Calculated properties

- NiHfN (space group P4/nmm): DFT (PBE) magnetic moment 0.00 μB per atom
- HgPt2I6 (space group P-1): HSE06 hybrid DFT computed band gap 1.75 eV
- K4Na2Ir2O7 (space group C2/m): r2SCAN meta-GGA largest atomic moment 1.03 μB, magnetisation 0.00 T, lead of parallel spins over the best other order -122 meV per magnetic atom
- Mn5CoGa2 (space group P-4m2): r2SCAN meta-GGA density 7.20 g/cm³, cohesive energy 3.50 eV/atom, states at Fermi level 0.48 per eV per atom
- EuCu3Mn4O12 (space group Im-3): r2SCAN meta-GGA (remark: the magnetic order is undecided) magnetic moment 0.17 μB per atom
- Mn3O5 (space group C2/c): r2SCAN+U formation energy -1.91 eV per atom
- TiO2-II (space group Pbcn): r2SCAN meta-GGA volume 10.2 Å³ per atom; vs measured: TiO2 (P42/mnm): volume 10.41 Å³/atom (diffraction)
- HSF (space group P21): r2SCAN meta-GGA magnetic moment 0.00 μB per atom
- ThTe2Br2 (space group C2/m): rev-vdW-DF2 magnetic moment 0.00 μB per atom
- alpha-TeI (space group P-1): HSE06 hybrid DFT computed band gap 1.43 eV; vs measured: band gap 1.1 eV (300 K, thermal activation)
- Fe2OCl2 (space group Fddd): r2SCAN+U volume 17.0 Å³ per atom
- titanium(IV) telluride (space group R-3m): r2SCAN+D4 magnetic moment 0.00 μB per atom
- Li3Cu3V2O8 (space group Pm): an optimally tuned hybrid (PBE-based, with a spin-orbit correction) computed excess of the least direct gap over the band gap, by the optimally tuned hybrid 0.00 eV
- Y2Au4InSn (space group R-3m): r2SCAN meta-GGA formation energy -0.74 eV per atom
- Rb2MoF6 (space group I4/mmm): DFT (PBE) formation energy -2.68 eV per atom
- Cs2ZnBrCl3 (space group Pnma): HSEsol magnetic moment 0.00 μB per atom
- Ti6BiSb (space group F4132): DFT (PBE) density 7.00 g/cm³, energy above competing phases -15 meV/atom, cohesive energy 4.88 eV/atom, states at Fermi level 1.64 per eV per atom
- Li2MgTl (space group Fm-3m): r2SCAN meta-GGA magnetic moment 0.00 μB per atom
- Li3In (space group R-3m): DFT (PBE) volume 18.4 Å³ per atom
- CaBiBr2 (space group R-3m): r2SCAN+rVV10 computed band gap 0.91 eV
- Sc2Ir6B3 (space group R-3m): DFT (PBE) formation energy -0.49 eV per atom
- NiAsO4 (space group P3121): r2SCAN+U density 3.99 g/cm³, energy above competing phases 190 meV/atom
- WMo2Si6 (space group C222): r2SCAN meta-GGA magnetic moment 0.00 μB per atom
- Er2Rh3Ge (space group R-3m), element: H: r2SCAN meta-GGA mean binding energy of the H that fills it 0.19 eV
- Mo7O(P2O7)6 (space group Amm2): r2SCAN+U largest atomic moment 1.66 μB, magnetisation 0.22 T
- Ba3Dy4O9 (space group P-62c): r2SCAN meta-GGA formation energy -3.44 eV per atom
- Rb4BiSnI3 (space group P-3m1): r2SCAN+rVV10 density 4.35 g/cm³, energy above competing phases 30 meV/atom, cohesive energy 2.75 eV/atom
- RuIr2Zn (space group P-6m2): DFT (PBE) shear modulus 126 GPa, Young's modulus 325 GPa
- LiSnMoF6 (space group Cm): r2SCAN meta-GGA magnetic moment 0.00 μB per atom
- Sr2CoSbO6 (space group P-1): r2SCAN+U volume 12.4 Å³ per atom
- Rb5I3BrCl (space group R3m): r2SCAN+rVV10 computed band gap 4.22 eV
- NaRhSe (space group P4/nmm): the learned potential PET-MAD, at its own relaxed structure and not DFT's volume in a learned potential, at its own relaxed structure 18.97 Å³ per atom, formation energy in a learned potential, at its own relaxed structures -0.551 eV per atom, energy above rivals in a learned potential, at its own relaxed structures 250 meV per atom